ordered InP0.25As0.75 [I-42m, tetragonal] by PET-OMAD-S (machine-learned potential) -> cell volume per atom 27.5 Å³ per atom
ordered InP0.4As0.6 [Imm2, orthorhombic] by PET-OMat-S (machine-learned potential) -> cell volume per atom 28.3 Å³ per atom
HgO (mercury oxide) [F-43m, cubic] by PBE -> cell volume per atom 18.6 Å³ per atom; vs measured: HgO (Imm2): volume = 16.13 Å³/atom (diffraction)
orthorhombic NiGe [Pnma], +1% biaxial strain in the (010) plane by PBE -> cell volume per atom 13.8 Å³ per atom; vs measured: unstrained NiGe (Pnma): volume = 13.40 Å³/atom (diffraction)
ErS (erbium monosulfide) [F-43m, cubic], -0.75% biaxial strain in the (001) plane by PET-OMat-S (machine-learned potential) -> cell volume per atom 27.7 Å³ per atom; vs measured: unstrained ErS (Fm-3m): volume = 20.15 Å³/atom (diffraction)
Cu5In3O4 [C2/m, monoclinic], at 5 GPa by PBE -> cell volume per atom 15.3 Å³ per atom
ordered AlAs0.75Sb0.25 [R3m, rhombohedral], +2.4% biaxial strain in the (10-10) plane by GFN1-xTB (tight binding) -> cell volume per atom 23.1 Å³ per atom
Al5W [P6_322, hexagonal] by PET-OMat-S (machine-learned potential) -> cell volume per atom 15.4 Å³ per atom